Computed values

crystal & symmetry & case & functional & volume per atom [Å³/atom] & expt. \\
\hline
tetragonal Ga$_{2}$NiRh$_{2}$MnTi$_{2}$ & P$\bar{4}$m2, #115 & - & DFT (PBEsol) & 13.0 & - \\
triclinic C$_{6}$H$_{6}$N$_{2}$O$_{2}$Te & P$\bar{1}$, #2 & - & HSE06+D3(BJ) & 11.5 & - \\
rhombohedral Nb$_{2}$Ca$_{3}$O$_{8}$ & R$\bar{3}$m, #166 & - & SevenNet-0 (machine-learned potential) & 15.1 & - \\
rhombohedral Ag$_{2}$LiPCl$_{6}$ & R3, #146 & ε$_{biax}$ = -3% in the (0001) plane & r²SCAN+D3(BJ) & 30.3 & - \\
rock-salt InN & - & at a pressure of 1 GPa & vdW-DF3-opt2 & 12.8 & InN (P63mc) at ambient pressure: volume = 15.39 Å³/atom (diffraction) \\
B19 PtTi & Pmma, #51 & uniaxial strain ε = +4.5% along [010] & DFT (r2SCAN) & 15.8 & unstrained PtTi (Pm-3m): volume = 16.26 Å³/atom (diffraction) \\
chalcopyrite AlAgTe$_{2}$ & - & at a pressure of 1.5 GPa & hybrid DFT (HSE06) & 29.9 & AlAgTe2 (I-42d) at ambient pressure: volume = 29.31 Å³/atom (diffraction) \\
monoclinic Au$_{2}$K$_{2}$SeS$_{5}$ & C2, #5 & - & BLYP & 29.8 & - \\
rhombohedral MnCr$_{3}$Se$_{8}$ & R$\bar{3}$m, #166 & - & r²SCAN+rVV10 & 21.0 & - \\
cubic Pd$_{3}$ScB & Pm$\bar{3}$m, #221 & - & PET-OMat-S (machine-learned potential) & 15.1 & - \\
rhombohedral YCaSe$_{2}$ & R$\bar{3}$m, #166 & - & SevenNet-l3i5 (machine-learned potential) & 25.1 & - \\
tetragonal SnNiAg$_{2}$ & P4/nmm, #129 & - & DFT (r2SCAN) & 16.6 & - \\